Computed values

GGA-PBE run on Te (I4/mcm) finished: calculated band-gap energy = 0.00 eV; vs measured: Te (trigonal): band gap = 0.33 eV (300 K, direct)
r2SCAN meta-GGA run on TiZn2Ca2N4 (C2/m, No. 12) finished: density = 4.78 g cm⁻³, E_compound − E_competing phases = 235 meV atom⁻¹, cohesive energy = 4.24 eV atom⁻¹
HSE06 hybrid DFT run on BeNaN (P63/mmc, No. 194) finished: calculated minimum direct band gap = 2.28 eV
r2SCAN+U run on Cr2Te4O11 (P21/c) finished: V/N = 15.1 Å3/atom; vs measured: volume = 14.93 Å³/atom (diffraction)
r2SCAN+rVV10 run on Sr4N2Cl5 (Immm) finished: calculated minimum direct band gap = 0.71 eV
r2SCAN meta-GGA run on PbK4O4 (P-1, No. 2) finished: calculated minimum direct band gap = 2.24 eV
r2SCAN+rVV10 run on CaCO3 (P21/m, No. 11) finished: V/N = 11.4 Å3/atom; vs measured: CaCO3 (R-3c): volume = 12.22 Å³/atom (diffraction)
GGA-PBE run on Hg4NaSb3 (R-3m, No. 166) finished: V/N = 32.0 Å3/atom
QSGW run on BeNH2Br (C2221, No. 20) finished: calculated band-gap energy = 8.85 eV
GGA-PBE run on CrLi2O4 (Fddd, No. 70) finished: formation enthalpy = -2.05 eV atom⁻¹; vs measured: CrLi2O4 (R-3): formation enthalpy = -331.9 kcal/mol (298 K)
r2SCAN+rVV10 run on BiPdAc (F-43m, No. 216) finished: K0 = 72 GPa
r2SCAN meta-GGA run on RbBS3 (P21/c, No. 14) finished: electronic part of the relative permittivity at the r²SCAN level = 3.72
r2SCAN meta-GGA run on Co2Sr2O5 (P21, No. 4) finished: V/N = 13.4 Å3/atom; vs measured: Co2Sr2O5 (Ima2): volume = 13.36 Å³/atom (diffraction)
r2SCAN+U+rVV10 run on Mo2OBr4 (C2/m) finished: formation enthalpy = -0.99 eV atom⁻¹
G₀W₀@r2SCAN run on matlockite-type CaBrF, start: r²SCAN finished: minimum direct G0W0 band gap (r2SCAN starting point) = 8.15 eV, energy difference between the lowest direct and fundamental quasiparticle gaps (G₀W₀, r²SCAN starting point) = 0.02 eV
r2SCAN meta-GGA run on AuBF5 (P4/n, No. 85) finished: total magnetic moment per atom = 0.00 μB per atom
r2SCAN meta-GGA run on Li2SrCa2O4 (P63/mmc) finished: total magnetic moment per atom = 0.00 μB per atom
a test of r2SCAN+U's magnetic order (no splitting calculated) run on La2NiTiO6 (P21/c) finished: average altermagnetic splitting ⟨ΔE⟩ from HSE06 = 0.000 eV
r2SCAN+rVV10 with independent particles and HSE06's gap, at long wavelengths run on InRbSe2 (I4/mcm, No. 140), gap: HSE06, wavelength: 589, thickness: 500 finished: zero-frequency IPA refractive index n(0) = 2.32, zero-frequency birefringence at the independent-particle level = 0.207
r2SCAN+U run on Ni10O11 (C2/m, No. 12) finished: density = 6.03 g cm⁻³
r2SCAN meta-GGA run on Os2Sc (P63/mmc, No. 194) finished: DOS(EF)/(mean DOS on the fuller side) = 1.06, average density of states on the fuller side = 0.83 per eV per atom
r2SCAN meta-GGA run on Co3Mn2Sb2 (R3m, No. 160) finished: formation enthalpy = -0.15 eV atom⁻¹
r2SCAN+rVV10 run on Zr2N2Se (P-3m1, No. 164) finished: V/N = 15.2 Å3/atom
r2SCAN+rVV10 run on PaCuCs2Se4 (Fddd, No. 70) finished: formation enthalpy = -1.17 eV atom⁻¹